Ru2La2CGe2 [C2/m, No. 12], boron incorporated on the carbon sublattice, site fraction 1/4 / DFT-r2SCAN / lattice constant a 11.43 Å / lattice constant b 4.242 Å / lattice constant c 7.285 Å / mean distance from the doped site to its 2 nearest neighbours 1.957 Å / change in volume per atom 0.489 %
Sc4GeTe3 [Cmmm, No. 65], antimony incorporated on the germanium sublattice, site fraction 1/4 / r2SCAN+SOC / density of states within about 0.4 eV of the Fermi level 0.530 states/eV per atom
Ti2Ni [Fd-3m], Sn substituting for Ni, 1 in 8 / DFT-r2SCAN / lattice constant a 11.38 Å / mean distance from the doped site to its 12 nearest neighbours 2.811 Å / change in volume per atom 3.677 %
YSc2S3 [P-3m1], neutral H interstitial, 24-atom cell, from the pure elements / DFT (LDA) (remark: doubtful: it includes the strain energy of another functional's geometry) / formation energy 0.07 eV
In7AlP4As4 [Cm], Sb substituting for P (site 2 of 4), 1 in 12 / B1WC / calculated widest gap near the Fermi level 0.904 eV / calculated gap between filled and empty levels 0.904 eV
PtPdSi [P4/nmm, No. 129] / DFT-PBEsol / bulk modulus 202 GPa
LaLuCu2O5 [Cm] / DFT-r2SCAN / volume 12.9 Å³/atom
Al3IrCa3Si2 [P-62m, No. 189], (10-10) facet, thickness t = 17.8 Å / DFT-r2SCAN / surface energy 1.09 J/m2
Mn2NbS6, oxygen incorporated on the sulfur sublattice (next to 1 Mn and 2 Nb) in a sheet, site fraction 1/18 / DFT-HSE06 (remark: doubtful: the cell isn't fully relaxed) / density of states within about 0.4 eV of the Fermi level 0.046 states/eV per atom / spin polarisation near the Fermi level 29.51 % / net spin moment of the cell 17 μB / largest spin moment on one atom 3.853 μB
ordered Sc0.625In0.375N [Fmm2, No. 42], neutral missing nitrogen atom (site 2 of 4), 32-atom simulation cell, with respect to the elemental phases / OFR2 (remark: doubtful: it includes the strain energy of another functional's geometry) / formation energy 3.35 eV
LaGe2TaO8 [I-4], Al substituting for Ge (site 1 of 2), 1 in 4 / DFT-r2SCAN / calculated widest gap near the Fermi level 3.308 eV / calculated gap between filled and empty levels 0.000 eV
germanium(II) sulfide [Amm2, No. 38] / r2SCAN+rVV10 / density of states within about 0.4 eV of the Fermi level 0.067 states/eV per atom
hexagonal GaYO3 [P6_3cm, No. 185], manganese incorporated on the gallium sublattice, site fraction 1/6 / DFT-r2SCAN / substitution energy -0.22 eV
Cu5Sb [C2/m, No. 12], (010) facet, thickness t = 3.7 Å / EV93 / work function 3.67 eV
MnPt6Zn5 [Cmmm], (010) surface, 6.0 Å film / DFT-HSE06 (remark: not the ground state) / calculated band gap 0.00 eV
Ni4LaSi2 [I4/mcm, No. 140], (101) facet, thickness t = 5.1 Å / DFT (LDA) / density of states within about 0.2 eV of the Fermi level 0.787 states/eV per atom
Mn3B4 [C2/m, No. 12] / SevenNet-0 (machine-learned potential) / volume 8.0 Å³/atom; vs experimental value: Mn3B4 (Immm): volume = 8.24 Å³/atom (diffraction)
Al6Ni3PtCo2, (100) thin film, ~12 Å slab cut parallel to {102} of the tetragonal parent structure, with Cu occupying the outermost Co sites / DFT-PBEsol / net magnetic moment 0.03 μB/atom
Al5P4Sb [Cm], (010) surface, 4.0 Å film / EV93 / calculated smallest direct gap 2.330 eV
Mo3Zr2Ge4 [P2_1/c, No. 14] / r2SCAN+SOC / calculated band gap 0.00 eV
Zr3HfSe6Te2 [P3m1, No. 156], neutral missing selenium atom (site 2 of 6), calculated in a cell of 36 atoms / r2SCAN+D3(BJ) / density of states within about 0.4 eV of the Fermi level 0.338 states/eV per atom
Y2VIr3 [R-3m], neutral Ir-on-V antisite, 24-atom cell, from the pure elements / SevenNet-0 (machine-learned potential) / formation energy -1.05 eV
Al2Ni3 [Fdd2, No. 43] / DFT-r2SCAN / density of states within about 0.2 eV of the Fermi level 0.542 states/eV per atom
Zr3O, (11-20) thin film, approx. thickness 11 Å, Hf instead of the outermost Zr / MVS / density of states within about 0.2 eV of the Fermi level 0.632 states/eV per atom